First-principles data

- Cd2Bi2Te5 in P-3m1: rev-vdW-DF2 lattice parameter a 4.525 Å, c-axis lattice parameter 17.14 Å, ρ_calc 6.998 g/cm^3, avg. NN distance rNN 2.984 Å, d_min(Cd–first shell) 2.773 Å, maximum first-shell bond length around cadmium 2.773 Å
- F6K2Si in No. 225: DFT (LDA) lattice parameter a 7.786 Å, ρ_calc 3.100 g/cm^3, avg. NN distance rNN 1.933 Å, d_min(K–first shell) 2.764 Å, maximum first-shell bond length around potassium 2.764 Å [measured: a = 8.133 Å (hieratite), density 2.67 g/cm³ (cubic, 290 K)]
- FMnO3Se in No. 14: PBE+U lattice parameter a 4.990 Å, b 5.526 Å, c-axis lattice parameter 12.21 Å, conventional unit-cell parameter β 105.9 deg
- ilmenite-type MnNiO3 in R-3, -2.4% biaxial strain in the (11-20) plane: DFT-PBEsol lattice parameter a 4.777 Å, c-axis lattice parameter 13.03 Å, ρ_calc 6.123 g/cm^3, avg. NN distance rNN 1.858 Å, d_min(Mn–first shell) 1.839 Å, maximum first-shell bond length around manganese 1.940 Å [measured: unstrained MnNiO3 (ilmenite, R-3): a = 4.901 Å (298 K)]
- WMoSi4 in P2: DFT-PBEsol lattice parameter a 6.587 Å, b 4.578 Å, c-axis lattice parameter 7.928 Å, ρ_calc 8.171 g/cm^3, avg. NN distance rNN 2.556 Å, conventional unit-cell parameter β 90.00 deg
- AsMnRu in No. 189, (0001) in-plane biaxial strain of +3%: DFT-PBEsol lattice parameter a 6.635 Å, c-axis lattice parameter 3.432 Å, ρ_calc 8.793 g/cm^3, avg. NN distance rNN 2.518 Å, d_min(Ru–first shell) 2.433 Å, maximum first-shell bond length around ruthenium 2.491 Å [measured: unstrained AsMnRu (P-62m): a = 6.518, c = 3.619 Å]
- Hg2Pb2S3Se in No. 156: DFT-PBEsol lattice parameter a 4.267 Å, c-axis lattice parameter 15.47 Å, ρ_calc 6.744 g/cm^3, avg. NN distance rNN 2.663 Å, d_min(Se–first shell) 2.632 Å, maximum first-shell bond length around selenium 2.632 Å
- Al3GaO6 in No. 146, uniaxial strain ε = -3% along [0001]: DFT-PBE lattice parameter a 4.902 Å, c-axis lattice parameter 12.85 Å, ρ_calc 4.596 g/cm^3, avg. NN distance rNN 1.880 Å, d_min(Al–first shell) 1.872 Å, maximum first-shell bond length around aluminum 1.986 Å